Calculated properties

When a sheet of ZrGeSeTe3 (space group Cmc21) (1 layer) is calculated with r²SCAN+D3(BJ), the hole effective mass (harmonic mean over directions) is 0.433 m0.

When Pb substituting for Pt (next to 2 Cu and 10 Pt) in Pt7Cu (space group Fm-3m) (3.57% Pb) is calculated with r2SCAN, the D(E) averaged from about 0.4 eV below to about 0.4 eV above EF is 1.038 states/eV per atom.

When hexagonal HfGe₂ (space group No. 180) is calculated with PBEsol, the volume per atom is 17.2 Å^3/atom. As measured, HfGe2 (Cmcm) has a volume of 18.03 Å³/atom (diffraction).

When Mg-site Bi in alpha-PbO2-type MgF₂ (site fraction 1/8) is calculated with WC, the total spin moment ms of the cell is 1 Bohr magnetons and the maximum spin magnetic moment on a single atom is 0.642 Bohr magnetons.

We ran r²SCAN+rVV10 on the (0 1 0) surface of monoclinic Ba₂AgCu (space group No. 11) (9.3 Å thick) and found that its D(E) averaged from about 0.2 eV below to about 0.2 eV above EF is 0.768 states/eV per atom.

We ran HSE06 on a (110) film of Fe2CuAl3 (about 8 Å thick, with Mn for the outermost Cu) and found that its D(E) averaged from about 0.2 eV below to about 0.2 eV above EF is 0.209 states/eV per atom, its degree of spin polarisation around EF is 3.26 % and its maximum spin magnetic moment on a single atom is 3.972 Bohr magnetons.

We ran PET-OMat-S (machine-learned potential) on tetragonal ordered Sr₀.₅Ca₀.₅B₂C₂ (space group No. 97) and found that its formation energy from the elements is -0.33 eV/atom.

When the (1 1 0) surface of monoclinic NaMnSi₂O₆ (space group No. 15) (12.6 Å thick) is calculated with PBEsol, the ionisation energy is 5.19 eV.

When Sn-site Ge in trigonal SnHgS₂ (space group No. 164) (site fraction 1/9) is calculated with r2SCAN, the lattice parameter a is 3.632 Å, the lattice parameter c is 9.206 Å, the average bond length at the dopant site (6 nearest neighbors) is 2.451 Å and the volume change per atom is -1.559 %.

We ran HISS on the (11-20) surface of CsMnBiCl6 (space group P312) (6.8 Å film) (remark: doubtful: it includes the strain energy of another functional's geometry) and found that its γ_surf is 0.10 J m⁻².

When a neutral C vacancy in Sc4C2F (space group R-3m) (28-atom cell) is calculated with PBEsol, the D(E) averaged from about 0.4 eV below to about 0.4 eV above EF is 0.652 states/eV per atom.

When a neutral vacancy on the Sb sublattice in rhombohedral KInSbH (space group No. 160) (periodic cell with 52 atoms) is calculated with GAM (remark: doubtful), the total spin moment ms of the cell is 0.496 Bohr magnetons and the maximum spin magnetic moment on a single atom is 0.042 Bohr magnetons.